Task: estimate the r2SCAN meta-GGA result for Cr3O4(OH)2 (space group Cm).
Answer: maximum magnetic moment on an individual atom 2.27 μB, spontaneous magnetization 0.99 T, magnitude of the spin polarisation P at the Fermi energy 100 % and min(E_non-FM) − E_FM 5 meV per magnetic atom

Q: What does r²SCAN+U give for NiPO4 (space group Cmcm, #63)?
A: The maximum magnetic moment on an individual atom is 1.76 μB, the spontaneous magnetization is 0.49 T, the magnitude of the spin polarisation P at the Fermi energy is 32 % and the min(E_non-FM) − E_FM is 10 meV per magnetic atom.

Task: estimate the r²SCAN+rVV10 result for GdPbCsS4 (space group P21, #4).
Answer: maximum magnetic moment on an individual atom 6.99 μB, spontaneous magnetization 0.00 T and min(E_non-FM) − E_FM -1 meV per magnetic atom

Task: estimate the r²SCAN+rVV10 result for ordered MnSe0.5S0.5 (space group Pmc21, #26).
Answer: maximum magnetic moment on an individual atom 4.15 μB, spontaneous magnetization 0.00 T and min(E_non-FM) − E_FM -161 meV per magnetic atom

Q: What does DFT (PBE) give for Fe2Cs2O3Cl2 (space group R32, #155)?
A: The maximum magnetic moment on an individual atom is 3.13 μB, the spontaneous magnetization is 0.00 T and the min(E_non-FM) − E_FM is -637 meV per magnetic atom.

Q: What does r2SCAN meta-GGA give for RuScSr2O6 (space group P21/m, #11)?
A: The maximum magnetic moment on an individual atom is 1.47 μB, the spontaneous magnetization is 0.00 T and the min(E_non-FM) − E_FM is -53 meV per magnetic atom.
In the lab, RuScSr2O6 (P21/c) shows an ordered moment of 1.97 μB (for Ru, 3 K, neutron powder diffraction).

Task: estimate the r²SCAN+rVV10 result for Co3CrO8H4 (space group Pm, #6).
Answer: maximum magnetic moment on an individual atom 2.32 μB, spontaneous magnetization 0.00 T and min(E_non-FM) − E_FM -6 meV per magnetic atom

Q: What does r²SCAN+U give for CoCuKF7 (space group Imma, #74)?
A: The maximum magnetic moment on an individual atom is 3.00 μB, the spontaneous magnetization is 0.17 T and the min(E_non-FM) − E_FM is -107 meV per magnetic atom.

Task: estimate the r²SCAN+U result for Mn2LaNF4 (space group I41/a, #88).
Answer: maximum magnetic moment on an individual atom 4.08 μB, spontaneous magnetization 0.00 T and min(E_non-FM) − E_FM -36 meV per magnetic atom

Q: What does r2SCAN meta-GGA give for Li7Ge3OsO12 (space group C2, #5)?
A: The maximum magnetic moment on an individual atom is 1.34 μB, the spontaneous magnetization is 0.00 T and the min(E_non-FM) − E_FM is -31.9 meV per magnetic atom.

Task: estimate the r²SCAN+U result for Co2Rb2O5 (space group Cmce, #64).
Answer: maximum magnetic moment on an individual atom 2.79 μB, spontaneous magnetization 0.00 T and min(E_non-FM) − E_FM -498.8 meV per magnetic atom

Q: What does r²SCAN+U give for Mn2LaAsF4 (space group Pmmm, #47)?
A: The maximum magnetic moment on an individual atom is 3.99 μB, the spontaneous magnetization is 0.00 T and the min(E_non-FM) − E_FM is -106 meV per magnetic atom.

Q: What does HSE06 hybrid DFT give for UO2 (space group Cmce, #64)?
A: The maximum magnetic moment on an individual atom is 1.70 μB, the spontaneous magnetization is 0.00 T and the min(E_non-FM) − E_FM is -4 meV per magnetic atom.
In experiments on UO2 (Fm-3m), the ordered moment is 1.8 μB (for U, neutron diffraction).

Q: What does r²SCAN+U give for Ti2KF6 (space group P4/nmm, #129)?
A: The maximum magnetic moment on an individual atom is 1.32 μB, the spontaneous magnetization is 0.26 T and the min(E_non-FM) − E_FM is 5 meV per magnetic atom.

Task: estimate the r²SCAN+U result for VNiK2F6 (space group Fm-3m, #225).
Answer: maximum magnetic moment on an individual atom 2.28 μB, spontaneous magnetization 0.43 T and min(E_non-FM) − E_FM 6 meV per magnetic atom

Q: What does r²SCAN+rVV10 give for MnMgTe2 (space group Pna21, #33)?
A: The maximum magnetic moment on an individual atom is 4.36 μB, the spontaneous magnetization is 0.00 T and the min(E_non-FM) − E_FM is -54 meV per magnetic atom.

Q: What does r²SCAN+rVV10 give for RbNbBr3 (space group P63/mmc)?
A: The maximum magnetic moment on an individual atom is 1.62 μB, the spontaneous magnetization is 0.00 T and the min(E_non-FM) − E_FM is -198 meV per magnetic atom.

Task: estimate the r²SCAN+rVV10 result for BiMnRb (space group P4/nmm, #129).
Answer: maximum magnetic moment on an individual atom 4.37 μB, spontaneous magnetization 0.00 T and min(E_non-FM) − E_FM -221 meV per magnetic atom
In the lab, it shows an ordered moment of 4.24 μB (for Mn, at 4.2 K, by neutron diffraction, on a powder).

Q: What does r2SCAN meta-GGA give for Os2MnZr3 (space group P4/mmm, #123) (remark: the magnetic order is undecided)?
A: The maximum magnetic moment on an individual atom is 3.39 μB, the spontaneous magnetization is 0.23 T, the magnitude of the spin polarisation P at the Fermi energy is 26 % and the min(E_non-FM) − E_FM is 2 meV per magnetic atom.

Q: What does r²SCAN+U give for TiAgF6 (space group C2, #5) (remark: the magnetic order is undecided)?
A: The maximum magnetic moment on an individual atom is 0.52 μB, the spontaneous magnetization is 0.10 T and the min(E_non-FM) − E_FM is 0.0 meV per magnetic atom.

Q: What does r²SCAN+U+rVV10 give for MnO3H3 (space group P1, #1)?
A: The maximum magnetic moment on an individual atom is 4.07 μB, the spontaneous magnetization is 0.90 T and the min(E_non-FM) − E_FM is 15 meV per magnetic atom.

Task: estimate the r²SCAN+U result for V3Mn2O5 (space group Immm, #71).
Answer: maximum magnetic moment on an individual atom 4.20 μB and spontaneous magnetization 0.78 T

Q: What does r²SCAN+U give for Mo2ClF5 (space group I-4m2)?
A: The maximum magnetic moment on an individual atom is 1.72 μB, the spontaneous magnetization is 0.00 T and the min(E_non-FM) − E_FM is -25.8 meV per magnetic atom.

Q: What does r²SCAN+U give for VCrBr6 (space group Fdd2, #43)?
A: The maximum magnetic moment on an individual atom is 2.93 μB, the spontaneous magnetization is 0.26 T and the min(E_non-FM) − E_FM is 2 meV per magnetic atom.

Task: estimate the r2SCAN meta-GGA result for Li3FeO4 (space group Cmmm).
Answer: maximum magnetic moment on an individual atom 2.11 μB, spontaneous magnetization 0.00 T and min(E_non-FM) − E_FM -4 meV per magnetic atom

Q: What does r2SCAN meta-GGA give for GdFeO3-type EuCsBr3?
A: The maximum magnetic moment on an individual atom is 6.90 μB, the spontaneous magnetization is 0.40 T and the min(E_non-FM) − E_FM is 0.0 meV per magnetic atom.

Task: estimate the r2SCAN meta-GGA result for MnLiSe2 (space group P3m1, #156).
Answer: maximum magnetic moment on an individual atom 3.91 μB, spontaneous magnetization 0.49 T and magnitude of the spin polarisation P at the Fermi energy 100 %

Q: What does r²SCAN+U give for TiLiO2 (space group Fddd, #70)?
A: The maximum magnetic moment on an individual atom is 0.65 μB, the spontaneous magnetization is 0.00 T and the min(E_non-FM) − E_FM is -33 meV per magnetic atom.

Task: estimate the r²SCAN+U result for MnOF (space group Pnma, #62).
Answer: maximum magnetic moment on an individual atom 3.24 μB, spontaneous magnetization 0.00 T and min(E_non-FM) − E_FM -12 meV per magnetic atom

Task: estimate the DFT (PBE) result for Mo2VCsO8 (space group P-3m1, #164).
Answer: maximum magnetic moment on an individual atom 1.30 μB, spontaneous magnetization 0.10 T, magnitude of the spin polarisation P at the Fermi energy 100 % and min(E_non-FM) − E_FM 0.0 meV per magnetic atom

Q: What does r2SCAN meta-GGA give for U4GdN5 (space group P21/m, #11) (remark: the magnetic order is undecided)?
A: The maximum magnetic moment on an individual atom is 6.92 μB, the spontaneous magnetization is 0.00 T, the magnitude of the spin polarisation P at the Fermi energy is 0.0 % and the min(E_non-FM) − E_FM is -3 meV per magnetic atom.

Q: What does r2SCAN meta-GGA give for Gd2ONF (space group P3m1, #156)?
A: The maximum magnetic moment on an individual atom is 6.87 μB, the spontaneous magnetization is 0.00 T and the min(E_non-FM) − E_FM is -4 meV per magnetic atom.